First-principles data

Q: What does LDA give for orthorhombic RhYC2 [Amm2] (+1% strain applied along the [010] axis)?
A: The density of states within about 0.2 eV of the Fermi level is 0.198 states/eV per atom.

Task: estimate the HSE06 result for cubic Ru3ZrB [Pm-3m].
Answer: density of states within about 0.2 eV of the Fermi level 0.279 states/eV per atom, shear modulus (Hill average) 171.8 GPa, Young's modulus (Hill average) 424.0 GPa, elastic constant C11 545.7 GPa, elastic constant C12 126.2 GPa and elastic constant C44 150.2 GPa

Q: What does LDA give for orthorhombic NiV [Cmmm]?
A: The density of states within about 0.2 eV of the Fermi level is 1.258 states/eV per atom and the mean Fermi velocity is 2.235 10⁵ m/s.

Q: What does BEEF-vdW give for rhombohedral FeLaO3 ((0001)-plane biaxial strain: +2.4%)?
A: The density of states within about 0.2 eV of the Fermi level is 0.525 states/eV per atom, the spin polarisation near the Fermi level is -49.38 %, the largest spin moment on one atom is 3.348 μB, the energy relative to the unstrained cell is 8.225 meV/atom and the mean in-plane stress, positive in tension is 5.275 GPa.
Experiment gives unstrained FeLaO3 (orthorhombic perovskite, Pnma) an ordered moment of 4.6 μB (for Fe).